Simulation summary

We ran HSE06+D3 on Al4SnSb2Te in I-42m and found that its volume is 28.5 Å³/atom.
When Y3AlO in Pm-3m, cubic is calculated with r²SCAN+U, the volume is 21.0 Å³/atom.
We ran r²SCAN+U on VSbO5 in C2/c, monoclinic and found that its volume is 13.8 Å³/atom.
When CsP3O8 in P-3, trigonal is calculated with DFT (r2SCAN), the volume is 13.8 Å³/atom.
When cesium chromate in Pnma, orthorhombic is calculated with DFT (r2SCAN), the volume is 21.3 Å³/atom. Experimentally, it has a volume of 20.71 Å³/atom (diffraction).
When InIr2O6 in P2_1/m, monoclinic is calculated with DFT (r2SCAN), the volume is 11.5 Å³/atom.
When Sc2O in Fd-3m, cubic is calculated with DFT (r2SCAN), the volume is 15.5 Å³/atom.
We ran DFT (r2SCAN) on Mg2HgZnSe4 in I-42m, tetragonal and found that its volume is 26.1 Å³/atom.
When Ba2Tl in I4/mmm is calculated with vdW-DF3-opt2, the volume is 45.0 Å³/atom.
When SbB3O6 in C2, monoclinic is calculated with r²SCAN+rVV10, the volume is 10.7 Å³/atom.
When Mg30NbVO32 in P4/mmm is calculated with r²SCAN+U, the volume is 9.4 Å³/atom.
When In2TeSe4 in I4/m, tetragonal is calculated with r²SCAN+rVV10, the volume is 28.6 Å³/atom.
We ran rev-vdW-DF2 on CuAsTe in Pnma, orthorhombic and found that its volume is 25.0 Å³/atom.
When K2PtAs2 in Cmcm, orthorhombic is calculated with hybrid DFT (HSE06), the volume is 28.7 Å³/atom.
When Bi3InTe4 in R-3m, rhombohedral is calculated with r²SCAN+rVV10, the volume is 33.5 Å³/atom.
When Y2RhSi in Amm2, orthorhombic is calculated with DFT (r2SCAN), the volume is 21.9 Å³/atom.
We ran r²SCAN+rVV10 on Ti4CrBi2 in I4/mcm and found that its volume is 19.9 Å³/atom.
When SrZn2As2 in P-3m1, trigonal is calculated with DFT (r2SCAN), the volume is 22.4 Å³/atom.
When Mn3Fe3(PO4)4 in P-1, triclinic is calculated with DFT (r2SCAN), the volume is 11.6 Å³/atom.
We ran DFT (r2SCAN) on Gd2Mo3O12 in P-421m and found that its volume is 17.4 Å³/atom. Experiment gives Gd2Mo3O12 (C2/c) a volume of 13.74 Å³/atom (300 K, diffraction).
We ran DFT (r2SCAN) on Mg2ZrSn in P4/nmm, tetragonal and found that its volume is 23.1 Å³/atom.
When Y2AuGe in Amm2, orthorhombic is calculated with DFT (r2SCAN), the volume is 23.8 Å³/atom.
When NaZn2GaTe4 in I-42m, tetragonal is calculated with DFT (r2SCAN), the volume is 31.2 Å³/atom.
We ran DFT (r2SCAN) on LiHfSe2 in P-3m1, trigonal and found that its volume is 19.8 Å³/atom.